We ran OFR2 on Fe2Se3 (No. 148) (FM state) (remark: doubtful: it includes the strain energy of another functional's geometry) and found that its enthalpy of formation is -0.27 eV atom⁻¹.
As measured, PtCo (L1_0, P4/mmm) has a saturation moment per atom of 0.95 μB (sample only partially ordered, neutron diffraction). When L11 PtCo is calculated with WC, the total magnetic moment per atom is 1.06 μB/atom.
When ZrNiSn (F-43m) is measured, a = 6.113 Å (high-resolution synchrotron powder diffraction) and the density is 7.81 g/cm³ (MgAgAs type, X-ray density, X-ray powder diffraction). When half-Heusler ZrNiSn (F-43m) is calculated with PBEsol, the lattice constant a is 6.070 Å, the density ρ is 7.978 g/cm³ and the mean distance to the closest neighbouring atom is 2.628 Å.
We ran PBEsol on Ta6IrRh (No. 200) (at the lattice parameters of Mo6IrRh) and found that its DOS within ~0.2 eV of EF is 0.526 states/eV per atom.
We ran PBEsol on NaCuBrI (No. 156) and found that its electron band mass is 0.21 m₀.
We ran MACE-MPA-0 (machine-learned potential) on Sr2CuPBi (No. 11) and found that its shear modulus (VRH average) is 14.13 GPa, its VRH-averaged elastic modulus E is 36.06 GPa, its Poisson's ratio νH in the Hill approximation is 0.276, its longitudinal acoustic velocity (polycrystalline average) is 2.967 km s⁻¹, its polycrystalline transverse sound velocity is 1.650 km s⁻¹ and its θD^el is 174.8 K.
We ran PBEsol on In2Ga5P7 (No. 160) and found that its direction-averaged hole mass mh (harmonic mean) is 0.267 m₀.
We ran PBEsol on CdZn2Te3 (No. 156) and found that its calculated band-gap energy is 0.77 eV.
We ran r2SCAN on Sr3MoO6 (No. 14) (under biaxial strain of +2% in the (100) plane, other dimensions fixed) and found that its mean distance to the closest neighbouring atom is 2.108 Å, its minimum distance from O to its nearest neighbors is 1.936 Å and its longest O–X distance (X = first-shell neighbor) is 1.955 Å.
When Zr4V5 (No. 139) is calculated with r2SCAN, the total magnetic moment per atom is 1.00 μB/atom.
When In2AlPAs2 (No. 6) (+2% axial strain in the [001] direction) is calculated with HSE06, the calculated band-gap energy is 0.92 eV.
We ran SevenNet-l3i5 (machine-learned potential) on BiGa2AlN4 (No. 82) and found that its V/N is 13.3 Å^3/atom.